Sb5As3Se12 (space group Pm) was studied in SOGGA (remark: doubtful: it includes the strain energy of another functional's geometry), where its formation energy equals -0.17 eV per atom.
Within HSE06, Cd6ZnTe7 (space group R3m) is found to have a calculated widest gap near the Fermi level of 1.501 eV and a calculated gap between filled and empty levels of 1.501 eV.
A (001) slab of bismuth orthoborate (space group P21/c) (7.9 Å thick) was studied in LDA, where its ionization potential equals 6.14 eV.
Within r2SCAN, a neutral vanadium-on-Mg antisite (site 3 of 3) in Mg6VFeO8 (space group P4/mmm) (calculated in a cell of 32 atoms) is found to have a mean outward shift of the defect site's first shell of neighbours of 0.035 Å and a largest shift of a host atom of 0.057 Å.
Within HISS, a 2D sheet of ordered HfS1.6Se0.4 (space group C2/m) (number of layers: 2) is found to have a calculated band gap of 2.16 eV. As measured, bulk HfS1.6Se0.4 (alloy, P-3m1) has a band gap of 1.73 eV (300 K, optical absorption edge).
Within LDA, Cd-site Zn (Zn_Cd) (next to 3 S and 1 Se) in Cd6S4SeTe (space group P1) (1 out of 24) (remark: doubtful: it includes the strain energy of another functional's geometry) is found to have a substitution energy of -0.19 eV.
Within r2SCAN, a neutral S-on-As antisite (site 1 of 2) in Sc6As3PS2 (space group C2/m) (36-atom cell, from the pure elements) is found to have a formation energy of -1.11 eV.
A neutral La monovacancy (V_La) (16-fold site) in La5Ru3Ga2 (space group I213) (calculated in a cell of 40 atoms) was studied in r2SCAN, where its largest shift of a host atom equals 0.156 Å.
Within LAK, HfWZn4 (space group F-43m) (remark: doubtful: the average over energy may be far from the value at the Fermi level itself, and can even change the other way) is found to have a density of states within about 0.4 eV of the Fermi level of 0.517 states/eV per atom.
Cu6V2S4TeSe3 (space group Cm) was studied in PET-MAD-S 1.6 (machine-learned potential), where its transverse speed of sound in a polycrystal equals 2.226 km/s and its elastic Debye temperature equals 266.3 K.
Within HSE06, elpasolite K2NaCrF6 is found to have a formation energy of -3.06 eV per atom.
Within PBEsol, the (100) surface of RuCo2CuAl4 (space group I4/mmm) (3.9 Å film) is found to have a spin polarisation near the Fermi level of -16.95 % and a largest spin moment on one atom of 0.603 μB.
Within HSE12s, the (100) surface of WTi3C4 (space group I4/mmm) (6.4 Å film) is found to have a density of states within about 0.2 eV of the Fermi level of 0.192 states/eV per atom.
Within PBEsol, a neutral Pt monovacancy (V_Pt) (next to 4 Cu and 8 Pt) in Pt6CuIn (space group P4/mmm) (calculated in a cell of 32 atoms) (remark: doubtful: the average over energy may be far from the value at the Fermi level itself, and can even change the other way) is found to have a density of states within about 0.4 eV of the Fermi level of 0.834 states/eV per atom.
Cu-site Sc (Sc_Cu) in Ba2CuO3 (space group Immm) (1 out of 5) was studied in r2SCAN-L (remark: doubtful: a missing or small moment may come from starting with too little spin, or none), where its density of states within about 0.4 eV of the Fermi level equals 0.159 states/eV per atom.
Within HSE06, a neutral Sc monovacancy (V_Sc) (11-fold site) in Sc5Sn2Sb (space group I4/mcm) (calculated in a cell of 32 atoms) (remark: doubtful: the average over energy may be far from the value at the Fermi level itself, and can even change the other way) is found to have a density of states within about 0.4 eV of the Fermi level of 0.752 states/eV per atom.